First-principles data

Within WC, Sc$_4$HfCd (P4/mmm) is found to have an E$_f$ of -0.07 eV/atom.
Within r²SCAN+SOC, NbPtS$_3$Se (P3m1) (remark: doubtful: it includes the strain energy of another functional's geometry) is found to have an E$_f$ of -0.77 eV/atom.
Within r²SCAN+D3(BJ), BiSbSeTe$_2$ (P2/m) is found to have a volume per atom of 32.0 Å³/atom.
Within MACE-MPA-0 (machine-learned potential), HfTaGe (Fmmm) is found to have a volume per atom of 17.9 Å³/atom.
When unstrained CdP2 (P43212) is measured, the band gap is 2.02 eV (single crystal, 293 K). Within M05-2X, CdP$_2$ (Pna2$_1$) (-1.2% biaxial strain in the (001) plane) is found to have a calculated minimum direct band gap of 4.287 eV.
Ti$_2$CuAl$_3$ (P2/m) was studied in r2SCAN meta-GGA, where its volume per atom equals 15.0 Å³/atom.
Within r2SCAN meta-GGA, ordered MgSe$_{0.4}$Te$_{0.6}$ (I$\bar{4}$m2) (-1.6% uniaxial strain along [001]) is found to have a calculated band gap of 2.90 eV.
Within r2SCAN meta-GGA, LiIrS$_2$ (R$\bar{3}$m) is found to have a unit-cell parameter a of 3.602 Å, a c-axis length of 17.21 Å, a mass per unit volume of 6.785 g/cm3 and an average nearest-neighbor distance of 2.465 Å.